Simulation summary

Compound	Space group	Case	experimental value	Theory	Remark	Result
SmNiGe	P4/nmm	-	-	r2SCAN	-	formation energy -0.8 eV/atom
hexagonal BaBeSi	P6_3/mmc, no. 194	compare: mixture	-	RPBE against the same mixture	-	energy in RPBE above the mixture of its competing phases 127 meV per atom
orthorhombic BaSrScAlPo5	Cmc2_1, no. 36	-	-	HSE06	-	computed band gap 1.3 eV
model 67297d of the silicon (001) surface with 1 extra Ge and 3 extra H	-	-	-	r2SCAN	-	energy from the start 0.08 eV
ordoñezite (zinc antimonate)	-	start: r²SCAN	band gap 3.38 eV (tri-rutile, single crystal, optical absorption)	G₀W₀@r²SCAN	-	least direct gap by G0W0 from r2SCAN 3.31 eV; excess of the least direct gap over the band gap by G0W0 from r2SCAN 0.00 eV
monoclinic cadmium chloride	C2/m, no. 12	-	-	r²SCAN+D4	-	density-of-states mass of the electrons 0.42 mₑ; electrons' least distance to the next band, among the states near their edge 1.65 eV; electron mass in the lightest direction 0.37 mₑ; electron mass in the heaviest direction 0.53 mₑ; electrons' distance to the next band at their edge 1.83 eV; density-of-states mass of the holes 17.36 mₑ
LaPtZn	Pnma	(210) surface	-	RPBE	-	barrier to splitting gaseous H2 in RPBE 0.32 eV; transition-state energy for splitting H2 in RPBE 0.32 eV; energy of H2's fragments side by side in RPBE -0.29 eV
orthorhombic Y2TeS2	Immm, no. 71	H_i defect	-	the study of a defect (r²SCAN, against HSE06's band edges)	-	defect's formation energy in mid-gap, under the growth that favours it 1.75 eV
cubic ScZrAl6	Fm-3m, no. 225	-	-	r2SCAN	-	density 3.64 g/cm³; energy above competing phases 4 meV/atom; cohesive energy 4.41 eV/atom; states at Fermi level 0.26 per eV per atom
GaN: GaN with 1 C, 1 Mg and 1 H added, and 1 Ga and 2 N removed, structure 5ac0a4	-	-	-	r2SCAN	-	energy from the start -0.58 eV
Ba4Ac2Al9	R-3m	-	-	r2SCAN	-	density 4.78 g/cm³; cohesive energy 3.50 eV/atom; states at Fermi level 0.491 per eV per atom
V2ReTc	Fm-3m	-	-	r²SCAN+rVV10	-	formation energy -0.4 eV/atom
tetragonal SrRh2P2	I4/mmm, no. 139	-	-	PBE	-	formation energy -1.0 eV/atom
rhombohedral Ba3Ta2O8	R-3m, no. 166	-	-	DD-r²SCANH with spin-orbit coupling	-	computed band gap 7.5 eV
monoclinic Sc2SeS2	C2/m, no. 12	-	-	HSE06	-	computed band gap 1.4 eV
hexagonal Pt2SnSb	P-6m2, no. 187	-	-	PBEsol	-	magnetic moment 0.0 μB/atom
LuAlO3	Pnma	-	density 8.4 g/cm³ (298 K, Ce-activated)	r2SCAN	-	density 8.37 g/cm³; energy above competing phases 8 meV/atom; cohesive energy 6.90 eV/atom
tetragonal KBeAs	P4/nmm, no. 129	(001)-oriented surface	-	r²SCAN+rVV10	-	ionization potential 1.5 eV
NV⁻ in strained 3C-SiC with ε = (−0.9, +1.7, 0)%	-	-	-	r²SCAN energies of spin-polarised determinants	-	zero-spin state above the triplet 0.16 eV
tetragonal Ni6SnTe2	I4mm, no. 107	-	-	r2SCAN	-	formation energy -0.1 eV/atom
monoclinic W2O2Se5	C2/c, no. 15	-	-	HSE06	-	computed least direct gap 1.91 eV
CuGaS2 with 10^17.2 lithium dopant atoms per cubic centimetre, synthesized at 900 °C with the anion share set to 1 and the copper share to 1	-	-	-	VASP (PBEsol with hybrid band edges)	-	log10 of the holes per cm³ 17.84; log10 of the compensating charge per cm³ 19.41; supersaturation -1.09 eV
trigonal Sr2SF2	P-3m1, no. 164	-	-	r2SCAN	-	magnetic moment 0.0 μB/atom
ZrRuP	Pnma	-	-	r2SCAN	-	magnetic moment 0.0 μB/atom
niobium-doped MoS2 containing 30 mol% WS2, with a dopant concentration of 10^20.7 cm⁻³, after growth in 10^−4 bar of hydrogen at 1100 °C and anion share 0.88 followed by annealing at 675 °C	-	-	-	our DFT code (r²SCAN)	hydrogen from H2 or its compound with the anion, whichever gives it the lower chemical potential	log10 of the holes per cm³ 20.70; log10 of the solubility per cm³ 20.89; supersaturation -0.148 eV
AlAs alloyed with 20% InAs, co-doped with 10^19 cm⁻³ Cd and 10^18.7 cm⁻³ Te and grown at 900 °C with an anion share of 0.85	-	-	-	our DFT code (r²SCAN)	-	log10 of the holes per cm³ 17.86; log10 of the solubility per cm³ 19.85; supersaturation -0.0866 eV
Y3Sc4Ni2	P-62m	-	-	r2SCAN	-	formation energy -0.1 eV/atom
MoS2: monolayer MoS2 with 3 O added, structure 8b0dd1	-	-	-	r2SCAN	-	energy from the start -1.25 eV
trigonal HgZn2F6	P-31m, no. 162	against: GaN	-	G₀W₀@r²SCAN	-	computed band gap by G0W0 5.48 eV
Be in 4 nm of Ga23In13N36	-	-	-	HSE06 multiphonon and radiative capture coefficients in Shockley-Read-Hall statistics	-	log10 of the SRH lifetime -8.12 s
GaSe containing 10^17 Cd atoms/cm³, grown at 900 °C and anion richness 1 (0 = anion-poor, 1 = anion-rich)	-	-	-	VASP (PBEsol with hybrid band edges)	-	log10 of the holes per cm³ 15.97; acceptor level 0.177 eV; supersaturation -0.377 eV
monoclinic PbMgI4	P2/m, no. 10	-	-	r2SCAN	-	electronic permittivity by r2SCAN 4.83